PET-OMat-S (machine-learned potential) gives Au<sub>3</sub>YP in #99 a volume of 19.9 Å³ per atom.

HISS gives Zn<sub>2</sub>Pd<sub>3</sub>Cd<sub>3</sub> in #71 a density of states within about 0.4 eV of the Fermi level of 0.219 states/eV per atom.

LAK predicts that Al<sub>3</sub>NP<sub>2</sub> in #115 (remark: doubtful) has a hole mass (harmonic mean over directions) of 0.456 m_e.

PBEsol+SOC predicts that CoPdNi4 in P3m1 has a net moment of 0.75 μB per atom.

AM05 gives Ni3In2Sn in P6/mmm a volume of 16.7 Å³ per atom.

optPBE-vdW gives 1T-palladium diselenide (under 2 GPa) a volume of 20.2 Å³ per atom. In the lab, PdSe2 (Pbca) at ambient pressure shows a volume of 21.20 Å³/atom (diffraction).

GGA-PBEsol predicts that Mg<sub>2</sub>Li<sub>2</sub>SbP in #99 has an energy of formation of -0.53 eV per atom.

HSE predicts that CuNiCo in #107 has a calculated band gap of 0.00 eV.

HSE gives Na3AgBr3I in Cm a volume of 36.3 Å³ per atom.

MS0 predicts that Al<sub>3</sub>CoIr<sub>2</sub> in #123 has a net moment of 0.08 μB per atom.

optB88-vdW predicts that SnGeSi in P3m1 has a calculated band gap of 0.00 eV.

r²SCAN predicts that Ge<sub>5</sub>SSe<sub>3</sub>Te in #160 (under 1.5 GPa) has a lattice constant a of 3.930 Å, a lattice constant c of 51.41 Å, a density of 5.503 g/cm³, a mean distance to the nearest neighbour of 2.640 Å, a shortest distance from Se to its first shell of neighbours of 2.627 Å and a longest distance from Se to its first shell of neighbours of 3.075 Å.

r²SCAN gives SnZnLi<sub>2</sub>Te<sub>4</sub> in #121 an energy of formation of -0.66 eV per atom.

HSE12s gives Y6AsPSe4 in C2/m a calculated band gap of 0.00 eV.

GGA-PBEsol predicts that rocksaline MoMgN<sub>2</sub> (+2% strain applied along the [0001] axis) has a lowest optical phonon at the zone centre (negative if imaginary) of 114.9 cm⁻¹, a mean electronic relative permittivity of 11.36 and a long-wavelength refractive index (mean over directions) of 3.370.

mTASK gives GaIn<sub>4</sub>P<sub>5</sub> in #82 a mean electron mass of 0.12 electron masses.